Calculated properties

## chalcopyrite MgN2Si
SevenNet-l3i5 (machine-learned potential) results
GH: 97.91 GPa
Young's modulus (Voigt–Reuss–Hill average): 247.9 GPa
stiffness matrix element C11: 293.2 GPa
stiffness matrix element C12: 104.2 GPa
stiffness matrix element C13: 149.7 GPa
stiffness matrix element C33: 204.2 GPa
measured: MgN2Si (Pna21): shear modulus = 113 GPa (powder), Young's modulus = 281 GPa (ceramic)

## NbO4P in Cmcm
WC results
remark: doubtful: it includes the strain energy of another functional's geometry
ΔEf: -2.24 eV/atom

## PbTh in R-3m
BLYP results
average volume per atom: 33.0 A^3/atom
measured: PbTh (I41/amd): volume = 29.15 Å³/atom (diffraction)

## BiHf2KO6 in Pmm2, under uniaxial strain of -3% in the [010] direction
PBE results
electron effective mass m*: 0.55 m_0

## WTi3O8 in C2/m, +2% biaxial strain in the (001) plane
PBEsol results
remark: doubtful: the run may have ended in a false, metastable or unconverged electronic or spin state
net magnetization: 0.06 μ_B/atom

## F4FeLi in I4_1/amd, at 5 GPa
PBE results
remark: not the ground state
maximum local spin moment: 3.825 μB

## MoAl in Cmmm
LDA results
density of states within about 0.2 eV of the Fermi energy: 0.578 states/eV per atom
mean Fermi speed: 6.159 10⁵ m/s

## C3NbTaTi in P-3m1, P-3m1 site ordering, fraction of unlike pairs = 0%
PET-OMat-S (machine-learned potential) results
ΔEf: -0.71 eV/atom

## O5Ta2 in Pmmn
PBEsol results
density: 7.583 g/cm³
⟨dNN⟩: 1.929 Å
a: 3.845 Å
cell parameter along the b axis: 13.02 Å
c lattice constant: 3.867 Å
minimum nearest-neighbour distance for Ta: 1.903 Å
measured: O5Ta2 (orthorhombic): density = 8.27 g/cm³

## ordered Ba0.5Sr0.5F2 in Pmn2_1, applied [010]–[100] shear of +3.6%
HSE06@PBE results
computed minimum direct band gap: 8.927 eV

## C5Mo2Ta2W in P3m1, +2% (0001) biaxial strain
PBEsol results
average volume per atom: 11.0 A^3/atom

## cubic O3SrTi, -2% (001) biaxial strain
PBE results
E_strain: 11.64 meV/atom
average in-plane stress (tensile positive): -7.853 GPa

## CoNi4Si10 in R-3m, under uniaxial strain of -0.75% in the [0001] direction
LDA results
density of states within about 0.4 eV of the Fermi energy: 0.219 states/eV per atom
E_strain: 0.537 meV/atom
uniaxial stress (tension positive): -1.976 GPa

## GeK2Na2Se4 in Fddd
PBE results
remark: without LO-TO splitting
ω_max(Γ): 273 cm-1

## ordered ZnS0.5Se0.5 in P3m1
PBE results
wavenumber of the lowest-lying optical phonon at the Brillouin zone centre (negative if imaginary): 46.06 cm-1

## hexagonal Br3CdCs
PBE+D3(BJ) results
average volume per atom: 34.1 A^3/atom
measured: Br3CdCs (P63mc): volume = 34.87 Å³/atom (293 K, diffraction)

## CdHgZnS3 in P3m1
PBE0@PBE results
computed minimum direct band gap: 2.225 eV

## CoGePt3Si3 in Pm
SevenNet-0 (machine-learned potential) results
GH: 32.54 GPa
Young's modulus (Voigt–Reuss–Hill average): 91.56 GPa
Poisson's ratio from the Hill-averaged bulk and shear moduli: 0.407
longitudinal sound speed in the polycrystalline material: 4.293 km/s
vt (polycrystal): 1.702 km/s
Debye temperature ΘD from the average sound velocity: 233.8 K

## NaCl-type HgTe, initial structure: rock salt
MACE-MPA-0 (machine-learned potential) results
GH: 13.94 GPa
Young's modulus (Voigt–Reuss–Hill average): 37.90 GPa
stiffness matrix element C11: 67.98 GPa
stiffness matrix element C12: 33.54 GPa
stiffness matrix element C44: 12.10 GPa
ΔE (vs. P3121 phase): 0.00 meV/atom
measured: HgTe (F-43m): shear modulus = 14.7 GPa, Young's modulus = 39.4 GPa (290 K, Hill average from single-crystal stiffnesses)

## Ag2As2HgS6Zn in P1
r²SCAN+D3(BJ) results
remark: doubtful
directionally averaged hole effective mass (harmonic mean): 1.270 m_0

## LuO4Ta in P1
r²SCAN results
remark: doubtful: it includes the strain energy of another functional's geometry
relative energy vs. P2/c ordering: 76.03 meV/atom

## AlGa2LuS6 in R3
PBEsol results
a: 6.256 Å
c lattice constant: 16.94 Å
density: 4.631 g/cm³
⟨dNN⟩: 2.390 Å
minimum first-shell coordination distance d_min of Lu: 2.601 Å
longest Lu bond length in the first coordination shell: 2.663 Å

## BaMnSb2 in I4/mmm, at 8 GPa
HSE06 results
net magnetization: 0.00 μ_B/atom

## Mg2Pb in P-3m1
PBEsol+D3(BJ) results
remark: doubtful
mean Fermi speed: 10.23 10⁵ m/s